Within AK13, BiGaO$_{3}$ in Cm, monoclinic is found to have a theoretical E$_{g}$ of 3.55 eV.
Within PBEsol+U, MgZnSn$_{2}$As$_{4}$ in Pc, monoclinic is found to have a theoretical E$_{g}$ of 0.27 eV.
Within HSE06, CoAlO₃ in R3̄, #148 (constrained to the TiAlO₃ lattice) is found to have a theoretical E$_{g}$ of 4.06 eV.
Within B3PW91, Mg4HgSeTe4 in Imm2 is found to have a theoretical E$_{g}$ of 2.49 eV.
Be$_{4}$SeS$_{3}$ in Amm2, orthorhombic was studied in HSE06, where its theoretical E$_{g}$ equals 3.91 eV.
KTaO3 in Pm-3m was studied in LAK, where its theoretical E$_{g}$ equals 2.83 eV. Measurements on KTaO3 (Pm-3m) find a band gap of 3.5 eV (perovskite, approximate).
Within HSE06, CsAlTe$_{2}$ in C2/c, monoclinic is found to have a theoretical E$_{g}$ of 2.83 eV.
NiAs-type BaO was studied in DD-PBE0, where its theoretical E$_{g}$ equals 4.45 eV. In the lab, BaO (Fm-3m) shows a band gap of 4.2 eV (single crystal).
Within GGA-PBEsol, Ba$_{2}$LuPdO$_{6}$ in Fm-3m, cubic is found to have a theoretical E$_{g}$ of 0.00 eV.
WPdPt in Cmcm, orthorhombic (under biaxial strain of +2.4% in the (100) plane) was studied in r²SCAN, where its theoretical E$_{g}$ equals 0.00 eV.
Within optB86b-vdW, YCdNS in R-3m, rhombohedral is found to have a theoretical E$_{g}$ of 0.68 eV.
MgZnTe$_{2}$ in P-4m2, tetragonal (+1.5% biaxial strain in (100), no Poisson relaxation) was studied in HSE06, where its theoretical E$_{g}$ equals 2.32 eV.
Within HSE06, In$_{2}$AlGaSe$_{4}$ in C2, monoclinic is found to have a theoretical E$_{g}$ of 0.93 eV.
IrRhPt$_{10}$ in I4/mmm, tetragonal (under biaxial strain of -1.5% in the (001) plane) was studied in HSE06, where its theoretical E$_{g}$ equals 0.00 eV.
Within HISS+SOC, Zr$_{2}$S$_{2}$SeTe in P3m1, trigonal is found to have a theoretical E$_{g}$ of 0.00 eV.
Within HSE06, Mg$_{3}$CdO$_{4}$ in Cmmm, orthorhombic is found to have a theoretical E$_{g}$ of 3.83 eV.
Lu$_{2}$O$_{2}$S in P-3m1, trigonal was studied in LDA, where its theoretical E$_{g}$ equals 2.81 eV. As measured, Lu2O2S (P-3m1) has an optical gap of 4.48 eV (at an unstated temperature, by diffuse reflectance, on a powder).
Within HSE06+D3, InGa3Te3Se in P3m1 (-0.75% biaxial strain in the (0001) plane) is found to have a theoretical E$_{g}$ of 1.24 eV.
Within HSE06, Hf$_{2}$Co in P-3m1, trigonal (remark: doubtful) is found to have a theoretical E$_{g}$ of 0.00 eV. When Hf2Co (E9_3, Fd-3m) is measured, the band gap is 0 eV (a metal, no gap).
V$_{5}$RuSi$_{2}$ in P-4m2, tetragonal was studied in HSEsol, where its theoretical E$_{g}$ equals 0.00 eV.
Si$_{3}$GeS$_{4}$Se$_{4}$ in P1, triclinic was studied in GGA-PBEsol, where its theoretical E$_{g}$ equals 1.88 eV.
LiAgZnGeTe4 in I-4 was studied in r2SCAN50, where its theoretical E$_{g}$ equals 2.96 eV.
Within LDA, MgZr4Zn in P4/mmm (remark: doubtful: it relaxed to a cell whose proportions differ from the given one's by over 8%) is found to have a theoretical E$_{g}$ of 0.00 eV.
Within LDA, 1T-HfSe$_{2}$ in P-3m1, trigonal (+1.6% uniaxial deformation along [1-100]) is found to have a theoretical E$_{g}$ of 0.00 eV. In experiments on unstrained HfSe2 (CdI2-type layered hexagonal, P-3m1), the band gap is 1.22 eV (single crystal, 300 K, optical absorption).
Cu$_{3}$NiAl$_{8}$ in Pm-3m, cubic was studied in LDA, where its theoretical E$_{g}$ equals 0.00 eV.
Zr$_{2}$ZnAl in P4/mmm, tetragonal was studied in optB86b-vdW, where its theoretical E$_{g}$ equals 0.00 eV.
VCu$_{3}$ in Pm-3m, cubic was studied in PBEsol+DMFT, where its theoretical E$_{g}$ equals 0.00 eV.
HfZrTiSe4S2 in Cm was studied in HSEsol+SOC, where its theoretical E$_{g}$ equals 0.62 eV.
Within LDA, Cs$_{4}$TlCl$_{5}$ in I4, tetragonal (-2.4% uniaxial deformation along [100]) is found to have a theoretical E$_{g}$ of 4.03 eV.
Mg$_{5}$SeTe$_{4}$ in I-4m2, tetragonal was studied in r2SCAN50, where its theoretical E$_{g}$ equals 5.36 eV.
In4Al2N5As in P3m1 was studied in GGA-PBEsol, where its theoretical E$_{g}$ equals 0.00 eV.
Within HSE06, ordered Al₀.₂₅In₀.₂₅Ga₀.₅As₀.₇₅Sb₀.₂₅ in Amm2, #38 ((001) biaxial strain, ε = +3%) is found to have a theoretical E$_{g}$ of 0.34 eV.